Simulation summary

crystal  space group  case  theory  remark  calculated E_gap [eV]  observed
NbTaY3La3Se14  P1  -  HSE06@PBE  -  1.61  -
ordered GaP0.5As0.5  Pmn21  -  PBEsol+D3(BJ)  -  1.15  GaP0.5As0.5 (alloy, F-43m): band gap 2.0 eV (300 K)
ordered MoTe0.75S1.25  Cm  (100) plane strained biaxially by -1%  HSE06@PBE  -  0.89  -
SiO2  C2/c  -  r²SCAN  -  6.14  SiO2 (amorphous): band gap 8.9 eV (approximate)
ordered AlP0.25Sb0.75  Pmm2  -  HSE06@PBE  -  1.19  -
cubic perovskite TaKO3  -  -3% uniaxial deformation along [111]  HSE06@PBE  -  3.76  TaKO3 (Pm-3m): band gap 3.5 eV (n-type)
GaAlPSb  P3m1  on the lattice of GaAlAsSb  HSE03  -  0.00  -
Ga2Nb3Zr3  Pmm2  -  GGA-PBE  -  0.00  -
ZrSSe  C2/m  -0.75% uniaxial deformation along [010]  PBE+rVV10L  -  0.35  ZrSSe (P-3m1): band gap 1.46 eV (single crystal, n-type, approximate)
GaIn3P3As  Pmm2  (001) plane strained biaxially by +1.2%  HSE06@PBE  -  1.13  -
LuFe2O4  C2/m  -1% biaxial strain in the (001) plane  PW91  doubtful: the gap is so narrow that the bands may be crossed or inverted  0.02  LuFe2O4 (R-3m): optical gap 0.5 eV (roughly, the onset of charge transfer from Fe²⁺ to Fe³⁺, at an unstated temperature, from optical transmittance, on a single crystal)
Rb2SiBrI5  I4mm  -  B3LYP  -  1.26  -
B2NAs  P-6m2  -  PBE0@PBE  -  1.22  -
HfTiSi2  P21/m  +1.2% biaxial strain in the (001) plane  WC  -  0.00  -
AlGa3InY3N8  Pm  [001] axis strained by +3%, remaining dimensions unchanged  GGA-PBE  -  1.02  -
HfIn2MgO6  P-3m1  +1.5% uniaxial deformation along [11-20]  HSE06@PBE  -  2.98  -
ZrSiTe  P4/nmm  at the lattice parameters of ZrSiSe  LDA (VWN)  -  0.00  -
Si7C  Cm  -  GFN1-xTB (tight binding)  -  0.00  -
ordered Ga0.25Al0.75As  Amm2  +3% uniaxial deformation along [100]  GW (G0W0@PBE)  -  1.64  unstrained Ga0.25Al0.75As (alloy, F-43m): band gap 2.0 eV (300 K, indirect, Schottky barrier photoresponse)
Ge2ZrTiO6  Pmm2  -  GGA-PBE  -  1.57  -
zinc-blende Si0.5Ge0.5  -  -  GW (G0W0@PBE)  -  1.04  Si0.5Ge0.5 (alloy, amorphous): optical gap 1.45 eV (film, hydrogenated a-Si,Ge:H, about 50 at.% Ge, glow discharge, Tauc plot)
ordered Sn0.25Si0.75C  Amm2  [100] axis strained by +1.6%, remaining dimensions unchanged  GGA-PBEsol  -  0.92  -
Al2GaYN4  Cm  -  HSE06@PBE  -  3.37  -
HfSe2  P63/mmc  -  DFT-LDA  -  0.00  HfSe2 (P-3m1): band gap 1.13 eV (n-type)
TiSiO4  P2  -1.2% uniaxial deformation along [010]  PBEsol+U  -  3.89  -
MnFe2Ni5  C222  +3% biaxial strain in the (001) plane  DFT-LDA  -  0.00  -
YTaO4  I-4m2  -  GW (G0W0@PBE)  -  4.16  YTaO4 (phase not stated): optical gap 5.1 eV (absorbance spectrum)
PbSnBa2O6  I4/m  -  HSE  -  1.34  -
Ag2Ni  I4/mmm  -  DFT-LDA  -  0.00  -
NbTaAg2O6  R-3  -  HSE06@PBE  -  3.52  -
PbSi4C5  I-4  -  GGA-PBEsol  -  1.84  -
LiLaMo2O8  I-4  -  HSE06@PBE  -  5.29  -